First-principles data

K2SrP6 (space group #166) by LAK → computed energy band gap 0.95 eV
V2O3H(OH)2 (space group #12) by r2SCAN → largest atomic magnetic moment 1.13 μ_B, μ0M 0.41 T, magnitude of the spin polarisation P at the Fermi energy 100 %, energy by which FM order is favored over the best competing order 5 meV per magnetic atom
CuCr2Se4 (space group #12) by r²SCAN+rVV10 → magnetic moment 0.76 μ_B/atom [experimental value: CuCr2Se4 (Fd-3m): saturation moment per atom = 0.7157 μB (single crystal, magnetization)]
Ti2Mo (space group #139) by r2SCAN (remark: the magnetic order is undecided) → magnetic moment 0.29 μ_B/atom
K3TaSnAs4 (space group #4) by r2SCAN → ρ 3.97 g/cm^3, formation energy with respect to competing phases 78 meV/atom, cohesive energy 3.31 eV atom⁻¹
CaVO3 (space group #15) by r2SCAN → computed energy band gap 0.90 eV
Tl2TeCl6 (space group #225) by DD-RSH-CAM with spin-orbit coupling → computed DD-RSH-CAM Eg(min. direct) − Eg(fundamental) 0.27 eV
LiZr2Cu4 (space group #166) by r2SCAN → magnetic moment 0.00 μ_B/atom
AgHgGaSe3 (space group #20) by r2SCAN → formation enthalpy -0.44 eV atom⁻¹
USi (space group Cmcm) by r2SCAN → cell volume per atom 19.8 Å3/atom
Li2PdSi (space group #216) by r2SCAN → formation enthalpy -0.54 eV atom⁻¹
Ca2BiNbO6 (space group R3) by r²SCAN+rVV10 → ρ 5.74 g/cm^3, formation energy with respect to competing phases 45 meV/atom, cohesive energy 5.85 eV atom⁻¹
alpha-germanium telluride by rev-vdW-DF2 → magnetic moment 0.00 μ_B/atom
Cs2Ti2O5 (space group Fdd2) by r²SCAN+U → formation enthalpy -2.78 eV atom⁻¹
ZrNiBe2 (space group #166) by r2SCAN → bulk modulus K 140 GPa
BiN (bismuth nitride) (space group #129) by HSE06 → computed energy band gap 0.20 eV
BaCa(CO3)2 (barium calcium carbonate) (space group #148) by PBEsol, harmonic → PBEsol frequency of the lowest zone-center optical mode (imaginary given as negative) -55 cm⁻¹, PBEsol wavenumber of the highest mode at q = 0 with no LO-TO correction 1429 cm⁻¹, minimum phonon wavenumber over wave vectors that double the unit cell (DFT-PBEsol, negative when imaginary) -63 cm⁻¹, PBEsol minimum phonon frequency ω_min (negative if imaginary, otherwise set to 0) -63 cm⁻¹, maximum lattice vibrational frequency at the PBEsol level 1528 cm⁻¹ [experimental value: BaCa(CO3)2 (P21/m): highest zone-centre phonon = 1511 cm⁻¹ (295 K, Raman scattering)]
elpasolite CLLC (space group #225) by TASK → computed Eg,dir^TASK − Eg,fund^TASK 0.00 eV
Gd2ReB6 (space group Pmma) by PBE → formation enthalpy -0.54 eV atom⁻¹
La3MnSb5 (space group #193) by r²SCAN+rVV10 → formation enthalpy -1.04 eV atom⁻¹
IBr (iodine monobromide) (space group #63) by derived from diffusion Monte Carlo on cohesion (with LDA's fixed nodes, against r²SCAN+rVV10) → DMC lowering of the cohesive energy 0.21 eV atom⁻¹
Li2ThF6 (space group #150) by HSE06 → computed smallest direct band-gap energy Eg,dir 9.33 eV
Sr5Mn5O13 (space group #83), gap: own, wavelength: 589, thickness: 500 by r²SCAN+U with independent particles and r²SCAN+U's gap → spread in the absorption edge across light polarizations 0.50 eV, α at λ = 589 nm 12.54 per μm, theoretical maximum solar cell efficiency for a film 500 nm thick 30.4 %, independent-particle electronic dielectric constant 7.78
RbMn3CrO8 (space group #8) by r²SCAN+rVV10 → largest atomic magnetic moment 2.53 μ_B, μ0M 0.00 T, energy by which FM order is favored over the best competing order -31 meV per magnetic atom